compound; space group; functional; volume per atom [A^3/atom]; measured
LiAlH4 (lithium alanate); I4_1/a, #88; r2SCAN; 9; LiAlH4 (P21/c): volume = 11.47 Å³/atom (diffraction)
MgWO4; C2; r2SCAN; 13; MgWO4 (P2/c): volume = 10.98 Å³/atom (diffraction)
BaB2C5; C2, #5; r2SCAN; 13; -
Ca3PbN; Pnma; r2SCAN; 25; -
SnO4C; Amm2, #38; r2SCAN+rVV10; 10; -
Mg2NaRbF6; I4mm, #107; PBEsol; 13; -
CuSe (cupric selenide); F-43m, #216; r2SCAN; 20; CuSe (P63/mmc): volume = 19.31 Å³/atom (diffraction)
YSBr; Pnma, #62; r2SCAN; 26; -